DFT results

Ga6 La1 Sc1 (P4/mmm, no. 123), Zn-on-Ga substitution (next to 8 Ga, 2 La and 2 Sc), substitution level 1/24
functional: r2SCAN
mean density of states in a window of roughly ±0.4 eV centred on E_F: 0.432 states/eV per atom

Co2 In4 Sc5 (Pbam, no. 55)
functional: PBEsol
mean density of states in a window of roughly ±0.4 eV centred on E_F: 0.666 states/eV per atom

Al4 Ca2 Ir1 Pt3 (C222, no. 21)
functional: LDA
mean density of states in a window of roughly ±0.4 eV centred on E_F: 0.422 states/eV per atom

L12 FePt₃ (Pm3̄m, no. 221)
functional: HSE06
remark: not the ground state
mean density of states in a window of roughly ±0.4 eV centred on E_F: 0.363 states/eV per atom
spin polarization P close to the Fermi level: -24.42 %
maximum spin magnetic moment on a single atom: 3.851 μ_B
observed: ordered moment = 3.3 μB (for Fe, in the phase with alternating ferromagnetic (110) sheets, on a bulk sample)

Rh3NiB2 (C2/m), neutral Ni vacancy, 36-atom cell
functional: HSE12s
mean density of states in a window of roughly ±0.4 eV centred on E_F: 0.421 states/eV per atom

Al1 Nb6 W1 (Pm3̄, no. 200), neutral W vacancy, periodic cell with 32 atoms
functional: r2SCAN
mean density of states in a window of roughly ±0.4 eV centred on E_F: 0.902 states/eV per atom

Ge1 Pt2 Zn1 (P2₁/m, no. 11)
functional: LDA
mean density of states in a window of roughly ±0.4 eV centred on E_F: 0.285 states/eV per atom

Sc2Ir3Ga (P-3m1)
functional: r2SCAN+SOC
mean density of states in a window of roughly ±0.4 eV centred on E_F: 0.200 states/eV per atom